First-principles data

compound & symmetry & system & functional & remark & result & experiment \\
\hline
BaB$_2$HfO$_6$ & R-3 & +2% uniaxial deformation along [11-20] & hybrid DFT (HSE06) & - & volume 13.2 Å³/atom & unstrained BaB2HfO6 (R3c): volume 13.00 Å³/atom (295 K, diffraction) \\
NaMgLaAg & F-43m & - & hybrid DFT (HSE06) & - & density of states within about 0.2 eV of the Fermi level 0.829 states/eV per atom; mean Fermi velocity 4.173 10⁵ m/s & - \\
TaAl2 & P6/mmm & - & DFT-PBEsol & - & lowest optical phonon at the zone centre (negative if imaginary) 111.6 cm⁻¹ & - \\
Ta$_2$NbTiN$_4$ & Pmm2 & - & hybrid DFT (HSE06) & - & density of states within about 0.2 eV of the Fermi level 0.366 states/eV per atom & - \\
TaNbZnNi & P4mm & - & DFT-PBEsol & - & elastic constant C13 151.7 GPa; elastic constant C33 243.3 GPa; elastic constant C44 81.95 GPa; Drude plasma energy (mean over directions) 5.183 eV; Drude plasma energy (in the basal plane) 5.214 eV; Drude plasma energy (along c) 5.121 eV & - \\
CoCu2Sn2 & P3m1 & at 16 GPa & hybrid DFT (HSE06) & - & density of states within about 0.2 eV of the Fermi level 0.284 states/eV per atom & - \\
K₄SeSO₆ & P3m1, trigonal & -3% equibiaxial strain in (0001) & DFT-PBEsol & - & calculated smallest direct gap 4.450 eV & - \\
Zr$_2$Ti$_2$PbGa & I4mm & - & MACE-MPA-0 (machine-learned potential) & without LO-TO splitting & top optical phonon 221 cm-1 & - \\
Ba$_2$SrCaS$_4$ & P2/m & - & DFT-PBEsol & doubtful & mean electron mass 0.42 m_e & - \\
YPd$_4$CuGa$_2$ & P4/mmm & - & PET-OMAD-S (machine-learned potential) & without LO-TO splitting & top optical phonon 208 cm-1 & - \\
Zr$_2$Cd & I4/mmm & - & DFT-PBEsol & - & volume 21.3 Å³/atom & - \\
Sr$_3$PbO$_4$ & Pm-3m & - & DFT (LDA) & - & calculated band gap 1.54 eV & - \\
ZrV$_4$W & F-43m & with the lattice vectors of TiV$_4$W & DFT (r2SCAN) & - & mean distance to the nearest neighbour 2.615 Å; mean distance from the Zr site to its 16 nearest neighbours 2.934 Å & - \\
HfCl$_2$I$_2$ & P2/c & - & rVV10 & - & energy of formation -1.65 eV/atom & - \\
ScZrSnC & P63mc & - & DFT (r2SCAN) & - & phonon-limited resistivity at 300 K 17.7 μΩ cm & - \\
AgGaSi$_5$ & P4/mmm & with the lattice vectors of AgGaAl$_5$ & HISS+SOC & - & density of states within about 0.2 eV of the Fermi level 0.333 states/eV per atom & - \\